| crystal | space group | case | functional | remark | result | expt. |
|---|---|---|---|---|---|---|
| Rb2NaIrF6 | Fm-3m | - | DFT-PBEsol | - | lowest zone-centre optic mode frequency (negative when imaginary) 54.27 cm-1 | - |
| CdSb2S4 | C2/m | - | rVV10 | - | mh* (harmonic average over directions) 0.734 mₑ; Hill-averaged shear modulus GH 10.79 GPa; Young's modulus (Voigt–Reuss–Hill average) 29.11 GPa; ω_max(Γ) of the simulation cell 295.3 cm-1; Poisson's ratio from the Hill-averaged bulk and shear moduli 0.349 | - |
| Hg5S3SeTe | R3m | - | Stillinger-Weber (force field) | - | lowest zone-centre optic mode frequency (negative when imaginary) 26.48 cm-1 | - |
| Fr2Rb4IBr5 | C2/m | - | DFT-r2SCAN | - | average nearest-neighbor distance around Br (CN = 6) 3.587 Å; average nearest-neighbor distance around I (CN = 6) 3.638 Å | - |
| Si3CSn2 | Imm2 | - | DFT-HSE06 | - | atomic volume 20.5 Å^3/atom | - |
| Ag2ScPd2 | C2/m | - | DFT-PBEsol | - | average DOS within approximately ±0.2 eV of the Fermi level 0.509 states/eV per atom; Hill-averaged shear modulus GH 43.93 GPa; Young's modulus (Voigt–Reuss–Hill average) 119.2 GPa; direction-averaged Drude plasma frequency 4.792 eV; directionally averaged resistivity–mean free path product 11.98 10⁻¹⁶ Ω m²; Poisson's ratio from the Hill-averaged bulk and shear moduli 0.356 | - |
| HfTiNS | R3m | - | HISS | - | calculated band gap 0.00 eV | - |
| InAlB2P4 | Pmm2 | external pressure of 5 GPa | DFT-PBEsol | - | atomic volume 15.9 Å^3/atom | - |
| 4H-ZnS | P6_3mc | strained +2.25% in shear between [1-100] and [11-20] | B3PW91 | - | calculated band gap 3.67 eV | unstrained ZnS (4H, P63mc): band gap = 3.85 eV |
| HfRu4VN6 | P3m1 | - | DFT-PBEsol | - | formation enthalpy -0.13 eV/atom | - |
| CdSnF6 | Fm-3m | - | DFT-PBEsol | - | atomic volume 18.4 Å^3/atom | CdSnF6 (R-3): volume = 15.06 Å³/atom (diffraction) |
| Ca2BiBr | R-3m | - | RPA@r²SCAN | - | formation enthalpy -1.44 eV/atom | - |
| Hf2Sn | P6_3/mmc | - | DFT-r2SCAN | - | intrinsic resistivity at 300 K 35.6 uOhm cm | - |
| YZr2Rh3 | P4/mmm | - | PBEsol+DMFT | - | maximum PM-phase persistent d-shell moment 0.086 μB; maximum instantaneous local moment of a d shell 1.229 μB; quasi-particle mass in units of the bare band mass 1.061 | - |
| HfSH2 | R3m | - | DFT-HSE06 | - | formation enthalpy -0.98 eV/atom | - |
| K2CaCdBi2 | P-4m2 | - | SCAN+rVV10 | doubtful | mh* (harmonic average over directions) 0.146 mₑ | - |
| BaSrBeAs2 | Cm | - | PET-MAD-S 1.6 (machine-learned potential) | - | Hill-averaged shear modulus GH 25.41 GPa; Young's modulus (Voigt–Reuss–Hill average) 62.85 GPa; ω_max(Γ) of the simulation cell 518.2 cm-1; E_mix (ref. Sr2BeAs2 and Ba2BeAs2, both Cmc21) 8.328 meV atom⁻¹; Poisson's ratio from the Hill-averaged bulk and shear moduli 0.237; longitudinal wave velocity of the polycrystalline aggregate 4.081 km s⁻¹ | - |
| CaLaYZn | I4/mmm | - | BEEF-vdW | - | atomic volume 32.1 Å^3/atom | - |
| InB2P2Sb | P3m1 | - | BEEF-vdW | - | atomic volume 18.7 Å^3/atom | - |
| PtSnSe4 | C2/m | - | DFT (LDA) | - | calculated band gap 0.17 eV | - |
| RbIrS2 | R-3m | - | CAM-B3LYP | - | calculated smallest valence-to-conduction band gap at the same k-point 5.387 eV | - |
| BAl3P3As | Pmm2 | - | DFT-PBEsol | without LO-TO splitting | ω_max(Γ) 620 cm-1 | - |
| NiTiAl2 | P3m1 | - | rSCAN | - | average DOS within approximately ±0.2 eV of the Fermi level 0.652 states/eV per atom; mean Fermi speed 2.495 10⁵ m/s | - |
| Ag2CdGeSe2Te2 | Fmm2 | - | DFT-PBEsol | - | calculated band gap 0.00 eV | - |